First-principles data

When ordered W0.375Mo0.625N [No. 187] (biaxial ε_∥ = -0.75%, (0001) plane) is calculated with r²SCAN, the unit cell dimension a is 2.826 angstrom, the cell length c is 23.08 angstrom, the mass per unit volume is 11.89 g/cm^3, the mean nearest-neighbour (NN) spacing is 2.153 angstrom, the minimum first-shell coordination distance d_min of Mo is 2.130 angstrom and the distance from Mo to its farthest first-shell neighbor is 2.213 angstrom.
We ran r²SCAN on W2Mo2Ru3Rh intermetallic [No. 6] (-2.4% uniaxial strain parallel to [100]) and found that its unit cell dimension a is 6.374 angstrom, its b lattice parameter is 2.789 angstrom, its cell length c is 6.576 angstrom, its mass per unit volume is 13.75 g/cm^3, its mean nearest-neighbour (NN) spacing is 2.682 angstrom and its minimum first-shell coordination distance d_min of Mo is 2.671 angstrom.
When HfNF [No. 216] is calculated with GGA-PBEsol, the unit cell dimension a is 5.121 angstrom, the mass per unit volume is 10.46 g/cm^3 and the mean nearest-neighbour (NN) spacing is 2.217 angstrom.
When strontium ruthenium niobium oxide (Sr2RuNbO6) [No. 87] is calculated with GGA-PBEsol, the unit cell dimension a is 5.577 angstrom, the cell length c is 7.948 angstrom, the mass per unit volume is 6.250 g/cm^3, the mean nearest-neighbour (NN) spacing is 2.110 angstrom, the minimum first-shell coordination distance d_min of Sr is 2.642 angstrom and the distance from Sr to its farthest first-shell neighbor is 2.966 angstrom.
We ran GGA-PBE on FeB-type TiSi [No. 62] (+1.5% uniaxial strain parallel to [010]) and found that its unit cell dimension a is 6.490 angstrom, its b lattice parameter is 3.703 angstrom, its cell length c is 5.000 angstrom, its mass per unit volume is 4.199 g/cm^3, its mean nearest-neighbour (NN) spacing is 2.496 angstrom and its minimum first-shell coordination distance d_min of Ti is 2.570 angstrom. Experiment gives TiSi (Pnma) a = 6.55, b = 3.64, c = 4.99 Å (published cell of synthetic TiSi, on the paper's own axes). Experiment gives unstrained TiSi (FeB type, Pnma) a density of 4.34 g/cm³.
We ran LDA on BaSrTiSnO6 [Pmmm] (+1.2% biaxial strain in the (100) plane) and found that its unit cell dimension a is 3.965 angstrom, its b lattice parameter is 5.688 angstrom, its cell length c is 5.712 angstrom, its mass per unit volume is 6.284 g/cm^3, its mean nearest-neighbour (NN) spacing is 2.140 angstrom and its minimum first-shell coordination distance d_min of Sr is 2.802 angstrom.
We ran r²SCAN on sodium lanthanum zirconium oxide (NaLaZr2O6) [No. 51] (biaxial ε_∥ = +1.2%, (010) plane) and found that its unit cell dimension a is 5.837 angstrom, its b lattice parameter is 8.091 angstrom, its cell length c is 5.799 angstrom, its mass per unit volume is 5.340 g/cm^3, its mean nearest-neighbour (NN) spacing is 2.148 angstrom and its minimum first-shell coordination distance d_min of O is 2.023 angstrom.
We ran GGA-PBE on O3-NaRuO2 (-1.5% uniaxial strain parallel to [0001]) and found that its unit cell dimension a is 3.118 angstrom, its cell length c is 15.74 angstrom, its mass per unit volume is 5.866 g/cm^3, its mean nearest-neighbour (NN) spacing is 2.167 angstrom, its minimum first-shell coordination distance d_min of O is 2.098 angstrom and its distance from O to its farthest first-shell neighbor is 2.098 angstrom. Measurements on unstrained NaRuO2 (R-3m) find a = 3.018, c = 16.493 Å (diffraction).